| Compound | Space group | System | Theory | Mean atomic volume [Å³/atom] | lab value |
|---|---|---|---|---|---|
| La₂I₃ | P-3m1, no. 164 | - | r2SCAN+rVV10 | 36.6 | - |
| BeCaO₂ | P3₁21, no. 152 | - | DFT-r2SCAN | 10.5 | - |
| NaMnVO4 | Cmcm | - | r2SCAN+U | 12.4 | NaMnVO4 (Pnma): volume 12.49 Å³/atom (293 K, diffraction) |
| Na₆Si₂O₇ | P1, no. 1 | - | DFT (LDA) | 12.2 | - |
| BiCuTeBr2 | P-3m1 | - | HSEsol | 30.1 | - |
| Sr3Mn2O7 | I4/mmm | - | r2SCAN+U | 12.1 | - |
| Au3Zn4 | I-43d | - | DFT-PBE | 17.2 | - |
| GaLaCa₂ | I4/mmm, no. 139 | - | DFT-r2SCAN | 30.9 | - |
| Zn₉Cu₈La₂ | R-3m, no. 166 | - | DFT-r2SCAN | 15.2 | - |
| NaCaFeN2 | P212121 | - | DFT-r2SCAN | 13.7 | - |
| GaLu | Cmcm, no. 63 | - | DFT-r2SCAN | 22.0 | - |
| Ba5MgBi2Sb2 | Cm | - | DFT-HSE06 | 43.9 | - |
| TaBa₂O₃N | Cmc2₁, no. 36 | - | DFT-r2SCAN | 16.3 | - |
| DyLi₅S₄ | R3m, no. 160 | - | DFT-r2SCAN | 18.2 | - |
| MnCaO₃ | R-3, no. 148 | - | r2SCAN+rVV10 | 11.4 | - |
| Ag5Pb2O6 | C2/m | - | DFT-PBEsol | 15.6 | Ag5Pb2O6 (P-31m): volume 15.03 Å³/atom (diffraction) |
| RhSc₂LuC₄ | C2/m, no. 12 | - | DFT-r2SCAN | 12.0 | - |
| Sc2MnH6 | Fm-3m | - | DFT-r2SCAN | 7.6 | - |
| Y4CI5 | C2/m | - | r2SCAN+rVV10 | 30.4 | - |
| IrBiS₃ | R-3, no. 148 | - | rev-vdW-DF2 | 22.0 | - |
| β-PtO2 | Pnnm | no spin | DFT-r2SCAN | 10.7 | - |
| Ba₄NI₅ | I222, no. 23 | - | r2SCAN+rVV10 | 44.8 | - |
| BeClF | Pna21 | - | DFT-r2SCAN | 17.1 | - |
| Tl₂Te₃ | C2/c, no. 15 | - | DFT-r2SCAN | 34.8 | Tl2Te3 (Cc): volume 32.91 Å³/atom (diffraction) |
| Fe₃BaGe₅ | P6/mmm, no. 191 | - | DFT-r2SCAN | 20.0 | - |
| FeCrP₂ | Pmn2₁, no. 31 | - | DFT-r2SCAN | 12.3 | - |
| OsHfNaH₆ | F-43m, no. 216 | - | DFT-r2SCAN | 8.5 | - |
| CrAl₂O₄ | Imma, no. 74 | - | r2SCAN+U+rVV10 | 9.7 | - |
| LiBrO₄·3H₂O | P6₃mc, no. 186 | - | r2SCAN+D4 | 9.3 | volume 9.84 Å³/atom (296 K, diffraction) |
| Al₆AuGd₂Si₄ | R-3m, no. 166 | - | DFT-PBE | 20.0 | volume 19.58 Å³/atom (293 K, diffraction) |
| Zr3RhIr2Sn3 | P-62m | - | DFT-r2SCAN | 19.1 | - |
| BeLiH₃ | C222₁, no. 20 | - | DFT-r2SCAN | 9.3 | BeLiH3 (Pnma): volume 6.30 Å³/atom (diffraction) |